DFT results

Experiment gives unstrained LiAl (Fd-3m) a resistivity of 27 μΩ cm (295 K). Experiment gives unstrained LiAl (NaTl type, Fd-3m) a resistivity of 10 μΩ cm (approximate value). At the r2SCAN meta-GGA level, beta-lithium aluminide (-1% biaxial strain parallel to (001)) shows a resistivity from phonons at 300 K (in the basal plane) of 38.37 μΩ cm, a resistivity from phonons at 300 K (along c) of 32.64 μΩ cm, an electron-phonon coupling constant λ of 0.211 and an electrons' mean free path at 300 K of 15.82 nm.

Experimentally, Ti2AlC (P63/mmc) has a resistivity of 36 μΩ cm (211 MAX phase, 300 K) and a resistivity of 22.7 μΩ cm (ceramic). At the r2SCAN meta-GGA level, Ti2AlC MAX phase [P63/mmc] shows a resistivity from phonons at 300 K (in the basal plane) of 8.400 μΩ cm, a resistivity from phonons at 300 K (along c) of 32.27 μΩ cm, an electron-phonon coupling constant λ of 0.162 and an electrons' mean free path at 300 K of 15.66 nm.

At the GGA-PBEsol level, Cu2Al3 [P-3m1, no. 164] shows a resistivity from phonons at 300 K (in the basal plane) of 6.898 μΩ cm, a resistivity from phonons at 300 K (along c) of 8.637 μΩ cm, an electron-phonon coupling constant λ of 0.245 and an electrons' mean free path at 300 K of 19.51 nm.

As measured, IrO2 (P42/mnm) has a resistivity of 28 μΩ cm (rutile, single crystal, in the basal plane, 300 K, resistivity) and a resistivity of 49 μΩ cm (rutile, single crystal, along c, 300 K, resistivity). According to r2SCAN meta-GGA, rutile-type iridium(IV) oxide has a resistivity from phonons at 300 K (in the basal plane) of 7.435 μΩ cm, a resistivity from phonons at 300 K (along c) of 12.42 μΩ cm, an electron-phonon coupling constant λ of 0.168 and an electrons' mean free path at 300 K of 15.41 nm.